DFT results

Within rev-vdW-DF2, Sc2Se3 in R-3m is found to have an average volume per atom of 24.0 A^3/atom. InSnAu2Sb in P3m1 was studied in GGA-PBEsol, where its average volume per atom equals 23.9 A^3/atom. Within LDA+U, ErHBr2 in P6_3/mmc is found to have an average volume per atom of 20.1 A^3/atom. MoWN in C2/m was studied in GGA-PBEsol, where its average volume per atom equals 11.8 A^3/atom. When unstrained Ag (P63/mmc) is measured, the volume is 18.04 Å³/atom (diffraction). 4H hexagonal Ag (biaxially strained by -2% in the (0001) plane) was studied in PET-OMAD-S (machine-learned potential), where its average volume per atom equals 16.2 A^3/atom. Within GGA-PBEsol, TiSiP2 in Pm is found to have an average volume per atom of 14.6 A^3/atom. Mo5W in P-3m1 was studied in PET-OMat-S (machine-learned potential), where its average volume per atom equals 15.9 A^3/atom. Within optB88-vdW, ordered Al0.5In0.5N in P-4m2 (+1% [100] uniaxial strain) is found to have an average volume per atom of 13.2 A^3/atom. Within PET-OMat-S (machine-learned potential), ordered Mg0.5Zn0.5O in P4/nmm (biaxially strained by -2% in the (001) plane) is found to have an average volume per atom of 9.8 A^3/atom. HgPb4S3Se2 in R3m was studied in HSE, where its average volume per atom equals 26.6 A^3/atom. Within optB88-vdW, HfTi3Ge2 in I4mm is found to have an average volume per atom of 17.2 A^3/atom. Within r²SCAN, B5N3PAs in Imm2 (under 2 GPa pressure) is found to have an average volume per atom of 8.3 A^3/atom. Experimentally, unstrained AlCuSe2 (I-42d) has a volume of 21.54 Å³/atom (diffraction). Within HSE06+D3, CuAu-ordered AlCuSe2 (-0.8% [110] uniaxial strain) is found to have an average volume per atom of 21.5 A^3/atom. CuAuSb in F-43m was studied in GGA-PBEsol, where its average volume per atom equals 20.0 A^3/atom. Within PET-OMat-S (machine-learned potential), In4YAs5 in I-4m2 is found to have an average volume per atom of 30.6 A^3/atom. TiNH in F-43m was studied in HSE, where its average volume per atom equals 8.3 A^3/atom.